Within HSE06, In4AlPBi4 in Imm2 is found to have a theoretical band gap of 0.00 eV.
PbRh2Cr in I4/mmm, No. 139 was studied in r2SCAN, where its theoretical band gap equals 0.00 eV.
Ga2FeTi6 in P-62m, No. 189 was studied in r2SCAN+rVV10, where its theoretical band gap equals 0.00 eV.
Within HSE06, Cu3AsSe4 in P-43m (-3% uniaxial strain along [001], other dimensions held) is found to have a theoretical band gap of 0.00 eV. As measured, unstrained Cu3AsSe4 (I-42m) has a band gap of 0.88 eV (298 K).
SnTiCa2O6 in Fm-3m, No. 225 was studied in HSEsol, where its theoretical band gap equals 4.86 eV.
Ni2AgS4 in Fd-3m was studied in PBEsol, where its theoretical band gap equals 0.00 eV.
Within LDA, Cu7Pd3 in C2/m, No. 12 (-1.2% [001] uniaxial strain) is found to have a theoretical band gap of 0.00 eV.
Within LDA, Pb3STeSe in C2/m, No. 12 is found to have a theoretical band gap of 0.45 eV.
Sc2YSi4 in Immm, No. 71 was studied in WC, where its theoretical band gap equals 0.00 eV.
CdMnMg2SeTe3 in Pm, No. 6 was studied in EV93 (remark: not the ground state), where its theoretical band gap equals 1.50 eV.
Within HSE06, Cd2BeSe2Te in P3m1, No. 156 (fixed BeZn2Se2Te cell) is found to have a theoretical band gap of 2.39 eV.
AlIn5P5Sb in Pmm2, No. 25 (+2% [100] uniaxial strain) was studied in M08-SO, where its theoretical band gap equals 2.37 eV.
Within HSE06, ZrBi2CaO6 in R3, No. 146 is found to have a theoretical band gap of 4.40 eV.
scandium(III) selenide (Sc2Se3) in Pnma, No. 62 was studied in r2SCAN+rVV10, where its theoretical band gap equals 0.45 eV. As measured, Sc2Se3 (Fddd) has a band gap of 2.13 eV.
nickel selenate (NiSeO4) in Cmcm, No. 63 was studied in HSE06 (remark: not the ground state), where its theoretical band gap equals 4.33 eV.
B3Al5As3Bi5 in R3m (on the lattice of B3Al5As3Sb5) was studied in HSE06, where its theoretical band gap equals 0.00 eV.
Within PBE0, PbCaLi2Cl6 in R3, No. 146 (-3% [0001] uniaxial strain) is found to have a theoretical band gap of 5.81 eV.
Zn2AgTi in Fm-3m, No. 225 was studied in WC, where its theoretical band gap equals 0.00 eV.
Ti8C2N3 in C2/m, No. 12 (+1.5% biaxial strain parallel to (001)) was studied in r2SCAN, where its theoretical band gap equals 0.00 eV.
IrNi5Co in I4mm, No. 107 was studied in r2SCAN, where its theoretical band gap equals 0.00 eV.
Within HSE06, Y3GaO6 in Cmc21 (at 5 GPa) is found to have a theoretical band gap of 5.53 eV. When Y3GaO6 (Cmc21) at ambient pressure is measured, the band gap is 5.49 eV (powder, UV-visible absorption).
Within TASK, silica (SiO2) in P6_322, No. 182 (-2.4% [0001] uniaxial strain) is found to have a theoretical band gap of 8.53 eV. Experimentally, unstrained SiO2 (phase not stated) has a band gap of 9.0 eV (indirect).
Within r2SCAN, Pd6SbTe2 in I4mm, No. 107 (pressure: 7.5 GPa) is found to have a theoretical band gap of 0.00 eV.
Within HSE06, V2NbSb in Ama2, No. 40 is found to have a theoretical band gap of 0.00 eV.
NiHgC4N4S4 in I-4, No. 82 was studied in MS-B86bl, where its theoretical band gap equals 0.97 eV.
Zr2GeAsTe2 in P-4m2, No. 115 was studied in rev-vdW-DF2, where its theoretical band gap equals 0.00 eV.
Within HSE06, bismuth oxyfluoride (BiOF) in R-3m, No. 166 is found to have a theoretical band gap of 4.40 eV. In experiments on BiOF (P4/nmm), the band gap is 3.93 eV (powder, diffuse reflectance).
Within PBE0, Al2GaInP2SbAs in Cm, No. 8 (-2% biaxial strain parallel to (010)) is found to have a theoretical band gap of 1.43 eV.
In6NSb2PAs2 in Cm, No. 8 (+2.4% biaxial strain parallel to (001)) was studied in r2SCAN+SOC, where its theoretical band gap equals 0.00 eV.
Within HSE06+D3, trigonal Se in P3121 (+4.5% shear strain between [11-20] and [0001]) is found to have a theoretical band gap of 1.99 eV. When unstrained Se (P3121) is measured, the band gap is 1.74 eV.
Au4Y4SiGe3 in Cm, No. 8 was studied in HISS, where its theoretical band gap equals 0.00 eV.
Within r2SCAN+rVV10, molybdenum trioxide-II is found to have a theoretical band gap of 2.26 eV. Experimentally, MoO3 (orthorhombic alpha-MoO3, Pnma) has a band gap of 3.2 eV.